zirconium disulfide (R-3m, #166) by r2SCAN+rVV10 -> first-order pressure coefficient of the electronic gap -181 meV/GPa, calculated band gap volume deformation potential 4.94 eV, calculated derivative of the smallest direct gap with respect to ln V 3.75 eV, incompressibility K 27.3 GPa; vs experiment: ZrS2 (P-3m1): bulk modulus = 32.7 GPa (powder, synchrotron XRD without pressure medium)